orthorhombic BiO8SbY2 (Cmmm, No. 65), (010) surface plane, 10.8 Å film by mTASK => electron affinity 5.5 eV
monoclinic AlGaS2Se (Cm, No. 8) by GGA-PBEsol (remark: without LO-TO splitting) => top optical phonon 486 cm⁻¹
rhombohedral Cd4S4Se3Zn3 (R3m, No. 160) by vdW-DF2 => calculated widest gap near the Fermi level 0.774 eV, calculated gap between filled and empty levels 0.774 eV
orthorhombic AlIn6Mg5 (Immm, No. 71), neutral Mg antisite on the In site (MgIn) (next to 1 Al, 4 In and 7 Mg), 36-atom cell by PBEsol+D3(BJ) => density of states within about 0.4 eV of the Fermi level 0.407 states/eV per atom
monoclinic CrN2W (Cm, No. 8), Cu substituting for Cr (CuCr), 1 in 8 by GGA-PBEsol => substitution energy 1.0 eV
tetragonal CaGa3Mg (I-4m2, No. 119), (100) surface plane, 6.3 Å film by HSE (remark: doubtful: the cells may differ in a second way, such as a distortion that only some of them made, so their differences needn't come from the stated change) => work function 3.9 eV
cubic Nb3Ru (Fm-3m, No. 225) by AM05 => density of states within about 0.4 eV of the Fermi level 0.623 states/eV per atom
LiNbO3-type MgO3Ti, Zn substituting for Mg (ZnMg), 1 in 8 by DD-RSH-CAM => calculated widest gap near the Fermi level 6.557 eV, calculated gap between filled and empty levels 6.557 eV [experimental value: undoped MgO3Ti (geikielite, R-3): band gap 3.7 eV]
Ru3Co5Ni2 (Cm) by r²SCAN => net moment 1.0 μB per atom
trigonal Al5As4GaP2 (P3m1, No. 156), neutral Ga antisite on the Al site (GaAl) (site 5 of 5), 48-atom cell, from the pure elements by WC (remark: doubtful: it includes the strain energy of another functional's geometry) => defect formation energy 0.4 eV
LaPtAu3 (Imm2) by GGA-PBEsol => density of states within about 0.4 eV of the Fermi level 0.419 states/eV per atom, shear modulus (Hill average) 18.78 GPa, Young's modulus (Hill average) 53.70 GPa, highest zone-centre vibration of the computed cell 188.9 cm⁻¹, Poisson's ratio (Hill average) 0.429, longitudinal speed of sound in a polycrystal 3.175 km/s
orthorhombic Li2O3Si (Cmc21, No. 36), (110) surface plane, 4.7 Å film by r²SCAN => ionization potential 5.9 eV
cubic AsFeMn (F-43m, No. 216), (110) surface plane, 9.6 Å film by MS-PBEl (remark: doubtful) => net moment 0.7 μB per atom
tetragonal Cu2Sc2Zn (P4/mbm, No. 127) by MACE-MPA-0 (machine-learned potential) => energy of formation -0.3 eV per atom
monoclinic ordered Mg0.75Zn0.25O (Cm, No. 8), Li substituting for Mg (LiMg) (site 1 of 3), 1 in 12 by MS0 (remark: doubtful: it includes the strain energy of another functional's geometry) => substitution energy 3.7 eV
MnFeGe (Pmmn), (010) surface, 7.5 Å film by DFT-LDA => work function 4.8 eV
rock-salt SnAs (Fm-3m), (110) surface, 16.2 Å film by r²SCAN => density of states within about 0.2 eV of the Fermi level 0.381 states/eV per atom
LuInI6 (C2) by rev-vdW-DF2 => energy of formation -1.2 eV per atom
tetragonal Ge3In2Mg3N8 (P-4, No. 81) by r²SCAN => lattice constant a 4.734 Å, lattice constant c 9.057 Å
orthorhombic MoS2Te2W (Pmm2, No. 25), Fe substituting for Mo (FeMo) (10-fold site), 1 in 4 by sX-LDA => calculated widest gap near the Fermi level 0.534 eV, calculated gap between filled and empty levels 0.534 eV
orthorhombic F2HNa (Pnnm, No. 58), neutral F-site vacancy (VF), 32-atom cell by GGA-PBEsol => net spin moment of the cell 1 μB, largest spin moment on one atom 0.077 μB
Ga5As2Sb3 (I-4m2), (100) surface, 8.4 Å film by HSEsol => calculated smallest direct gap 1.088 eV
cubic BaPdSr3 (Pm-3m, No. 221) by MS-B86bl (remark: doubtful: it includes the strain energy of another functional's geometry) => energy of formation -0.2 eV per atom
rhombohedral CdI2 (R-3m, No. 166), isolated sheet, 3 layers by rVV10 => mean electron mass 0.53 electron masses
trigonal Cd6SSe5 (P31m, No. 157) by SevenNet-0 (machine-learned potential) => shear modulus (Hill average) 13.13 GPa, Young's modulus (Hill average) 35.93 GPa, elastic constant C11 64.09 GPa, elastic constant C12 39.55 GPa, elastic constant C13 32.95 GPa, elastic constant C33 70.45 GPa
tetragonal Al5CoCr (P4/mmm, No. 123), neutral Co-site vacancy (VCo), 28-atom cell, from the pure elements by r²SCAN => defect formation energy 1.7 eV
cubic B12Yb (Fm-3m, No. 225) by MACE-MPA-0 (machine-learned potential) => volume 8 Å³ per atom [experimental value: volume 7.98 Å³/atom (160 K, diffraction)]
hexagonal Mn3Nb2Pd (P63/mmc, No. 194), Li substituting for Pd (LiPd), 1 in 6 by r²SCAN (remark: doubtful: the average over energy may be far from the value at the Fermi level itself, and can even change the other way) => density of states within about 0.4 eV of the Fermi level 0.869 states/eV per atom
monoclinic Mg4Pb4S7Se (C2/m, No. 12), Be substituting for Mg (BeMg) (next to 5 S and 1 Se), 1 in 8 by r²SCAN => lattice constant a 26.95 Å, lattice constant b 3.944 Å, lattice constant c 6.853 Å, mean distance from the doped site to its 6 nearest neighbours 2.690 Å, change in volume per atom 1.087 %
monoclinic Cd2Mg2S3Te (Cm, No. 8) by SOGGA => volume 26 Å³ per atom
NbMnRuIr (F-43m), (110) surface, 4.4 Å film by HSE => net moment 1.1 μB per atom
reidite (O4SiZr), B substituting for Si (BSi), 1 in 10 by optB88-vdW (remark: doubtful: it includes the strain energy of another functional's geometry) => substitution energy 3.7 eV